Computed values

Formula & Space group & Case & Functional & Remark & Result & experimental value \\
\hline
NbPd & P4/mmm & (110) surface plane, 9.8-Å-thick slab & r2SCAN & - & E$_{vac}$ − E$_F$ 4.1 eV & - \\
Hf$_3$MoRu$_2$ & - & (110)-oriented film, thickness ≈ 11 Å, Co substituted for the outermost Ru & PBEsol & - & average nearest-neighbor distance 2.683 angstrom; thickness excluding van der Waals radii 9.035 angstrom; nearest-neighbour distance from a substitution site to the rest of the slab 2.543 angstrom & - \\
Sb2OS2 & Cmc21 & - & PBEsol & - & atomic volume 21 Å³/atom & Sb2OS2 (P-1): volume = 21.36 Å³/atom (diffraction) \\
Pd$_8$Cu & - & (110)-oriented film, ~12 Å thick ({100} of the parent cubic lattice) & HSE06 & - & E$_{vac}$ − E$_F$ 5.1 eV & - \\
HfCo$_6$Ga$_5$ & Cmmm & (010) surface plane, 6.1-Å-thick slab & HISS & - & computed energy gap 0.0 eV & - \\
Cs$_4$RuO$_4$ & I4/m & (001) surface plane, 11.8-Å-thick slab & PBEsol & not the ground state & ionization potential 2.0 eV & - \\
HgZn5S3Te3 & P3m1 & neutral Zn-on-Te antisite (site 2 of 3), 36-atom cell, from the pure elements & PBEsol & - & E$_f$ 3.2 eV & - \\
Ag$_2$GeSeTe$_2$ & Cmc2$_1$ & - & PET-OMAD-S (machine-learned potential) & - & Voigt–Reuss–Hill shear modulus 12.03 GPa; Hill-averaged Young's modulus 33.16 GPa; Poisson's ratio (Hill) 0.378; polycrystalline longitudinal elastic wave velocity v$_l$ 3.179 km/s; transverse sound velocity v$_t$ of the polycrystalline aggregate 1.409 km/s; θ$_D$ from elastic constants 155.1 K & - \\
TaAt4 & C2/m & S substituting for At (site 3 of 3), 1 in 24 & r²SCAN+D3(BJ) & - & substitution energy E$_{sub}$ 0.1 eV & - \\
Mg$_2$PtSn & P6$_3$/mmc & (0001) surface plane, 12.6-Å-thick slab & HSE06 & - & computed energy gap 0.0 eV & - \\
Fr$_2$ZnSe$_2$ & Ibam & Hg substitutional on Zn (Hg$_\text{Zn}$), sublattice concentration 1/6 & B1WC & - & computed largest energy gap near the Fermi level 2.448 eV; computed energy gap between occupied and unoccupied states 2.448 eV & - \\
VSe$_2$ & - & I substitutional on Se (I$_\text{Se}$) in a sheet, x_I = 12.5% & WC & - & computed energy gap between occupied and unoccupied states 0.000 eV & - \\
Ca$_5$Bi$_3$ & P6$_3$/mcm & - & HSE12s & - & density of states N(E) averaged over approximately E$_F$ ± 0.4 eV 0.246 states/eV per atom & - \\
Sc$_3$PdAl$_3$Si$_2$ & P-62m & (10-10) surface plane, 5.7-Å-thick slab & r2SCAN & - & average nearest-neighbor distance 2.626 angstrom; film thickness (nucleus to nucleus) 4.591 angstrom; shortest nearest-neighbor distance 2.551 angstrom & - \\
RuWO5 & Pmma & - & HSE03+SOC & - & computed energy gap 0.0 eV & - \\
CaMg$_4$Pd$_2$ & P4$_2$/mnm & (001) surface plane, 6.6-Å-thick slab & SCAN+rVV10 & doubtful: it includes the strain energy of another functional's geometry & specific surface energy 1.1 J/m² & - \\